Formula	Space group	Case	experimental value	Method	Remark	Result
orthorhombic Au<sub>2</sub>CdSiS<sub>4</sub>	Pmn2<sub>1</sub>, orthorhombic	using the Au<sub>2</sub>ZnSiS<sub>4</sub> cell parameters	-	HSE	-	calculated band gap 2.27 eV
tetragonal TiAu<sub>2</sub>	I4/mmm, tetragonal	-	-	GGA-PBEsol	doubtful: it relaxed to a cell whose proportions differ from the given one's by over 8%	density of states within about 0.4 eV of the Fermi level 0.686 states/eV per atom; spin polarisation near the Fermi level 19.99 %; highest zone-centre vibration of the computed cell 254.3 cm⁻¹; largest spin moment on one atom 0.252 μB
Gd3ScS	Pm-3m	-	-	r²SCAN	-	energy of formation -0.72 eV per atom
rhombohedral RbBaSrTlI<sub>6</sub>	R3, rhombohedral	-	-	GGA-PBEsol	-	bulk modulus 14 GPa
tetragonal K<sub>2</sub>HfCl<sub>4</sub>Br<sub>2</sub>	I4/m, tetragonal	-	-	r²SCAN	doubtful	mean electron mass 2.09 electron masses
CsIrS2	P-3m1, no. 164	-	-	HSE	-	calculated smallest direct gap 2.576 eV; hole mass (harmonic mean over directions) 0.902 m_e
cubic In<sub>3</sub>Sn	Pm-3m, cubic	-	-	MS-B86bl	-	energy of formation 0.00 eV per atom
orthorhombic La<sub>2</sub>GaAl<sub>2</sub>Sn	Amm2, orthorhombic	-	-	HSE	-	volume 25.6 Å³ per atom
rhombohedral Ga<sub>5</sub>AlP<sub>2</sub>As<sub>4</sub>	R3, rhombohedral	+3.6% [1-100] uniaxial strain	-	r²SCAN	-	lowest optical phonon at the zone centre (negative if imaginary) 67.56 cm⁻¹
tetragonal K<sub>2</sub>Li<sub>2</sub>SeTe	P4mm, tetragonal	-1.2% [110] uniaxial strain	-	GGA-PBEsol	without LO-TO splitting	top optical phonon 354 cm⁻¹
orthorhombic PbCd<sub>2</sub>Te<sub>3</sub>	Imm2, orthorhombic	-	-	r²SCAN	-	density 5.756 g/cm³; mean distance to the nearest neighbour 2.885 Å; lattice constant a 4.685 Å; lattice constant b 14.74 Å; lattice constant c 6.808 Å; mean distance from the Te site to its first shell of neighbours 2.900 Å
orthorhombic RbAlS<sub>2</sub>	Ama2, orthorhombic	-	-	DD-PBE0	-	calculated band gap 5.57 eV
orthorhombic ordered Ga<sub>0.25</sub>Al<sub>0.75</sub>	Cmmm, orthorhombic	-	-	SCAN+rVV10	-	volume 16.2 Å³ per atom
BaNaMg2In2	P-3m1	-	-	GGA-PBEsol	-	elastic constant C33 37.25 GPa; elastic constant C44 12.91 GPa; Drude plasma energy (mean over directions) 3.637 eV; Drude plasma energy (in the basal plane) 3.938 eV; Drude plasma energy (along c) 2.944 eV; resistivity times mean free path, ρλ (mean over directions) 18.75 10⁻¹⁶ Ω m²
monoclinic Y<sub>4</sub>PbGe<sub>7</sub>	Cm, monoclinic	-	-	r²SCAN	-	mean distance from Ge to its 2 nearest neighbours 2.717 Å; mean distance from Pb to its 2 nearest neighbours 2.728 Å
tetragonal Fr<sub>5</sub>CuO<sub>2</sub>Se	P4/mmm, tetragonal	using the Fr<sub>5</sub>CuO<sub>2</sub>Po cell parameters	-	r²SCAN	-	calculated smallest direct gap 0.505 eV
trigonal CaSn<sub>2</sub>Te<sub>3</sub>	P-3m1, trigonal	-	-	r²SCAN	-	hole mass (harmonic mean over directions) 0.127 m_e
tetragonal PdAu<sub>3</sub>	I4/mmm, tetragonal	-	-	LDA+SOC	doubtful	mean Fermi velocity 9.002 10⁵ m/s
TaWGeSi3	P4mm	+1.6% biaxial strain in the (100) plane	-	HSE	-	calculated band gap 0.00 eV
MgMnO<sub>3</sub> ilmenite	-	-	ordered moment = 2.527 μB (for Mn, 3 K, powder neutron diffraction)	HSE	not the ground state	largest spin moment on one atom 2.755 μB
MnP-type palladium monosilicide	-	-	-	optB88-vdW	-	density of states within about 0.2 eV of the Fermi level 0.287 states/eV per atom
trigonal HfSn<sub>3</sub>S<sub>3</sub>Se<sub>5</sub>	P3m1, trigonal	+0.5% [11-20] uniaxial strain	-	MGGAC	-	calculated smallest direct gap 1.649 eV
monoclinic Se<sub>2</sub>O	C2, monoclinic	-	-	DD-RSH-CAM	-	calculated band gap 2.64 eV
WCl6	R-3	-	volume = 25.50 Å³/atom (diffraction)	rVV10	-	volume 25.2 Å³ per atom
orthorhombic Sr<sub>2</sub>AgZn	Amm2, orthorhombic	-	-	MACE-MPA-0 (machine-learned potential)	-	volume 32.0 Å³ per atom
rhombohedral RbTlBa<sub>2</sub>Cl<sub>6</sub>	R3, rhombohedral	-	-	GGA-PBEsol	without LO-TO splitting	top optical phonon 211 cm⁻¹
LaGaAsF	P4/nmm	-	-	r²SCAN	-	energy of formation -1.90 eV per atom
Co6Zn3Si2Ge	Cmmm	+2% biaxial strain in the (001) plane	-	HSE12	-	density of states within about 0.4 eV of the Fermi level 0.285 states/eV per atom; energy relative to the unstrained cell 9.395 meV/atom; mean in-plane stress, positive in tension 6.835 GPa
rhombohedral B<sub>6</sub>C	R-3m, rhombohedral	-	-	r²SCAN	-	density of states within about 0.4 eV of the Fermi level 0.137 states/eV per atom
trigonal LaCu<sub>2</sub>InO<sub>4</sub>	P-3m1, trigonal	-	-	DFT-LDA	-	lowest optical phonon at the zone centre (negative if imaginary) 30.99 cm⁻¹
orthorhombic Y<sub>2</sub>InSi	Amm2, orthorhombic	-	-	optB88-vdW	doubtful: it includes the strain energy of another functional's geometry	energy of formation -0.64 eV per atom
rhombohedral CrB<sub>3</sub>	R-3m, rhombohedral	-	-	r2SCAN+rVV10	doubtful: the average over energy may be far from the value at the Fermi level itself, and can even change the other way	density of states within about 0.2 eV of the Fermi level 0.160 states/eV per atom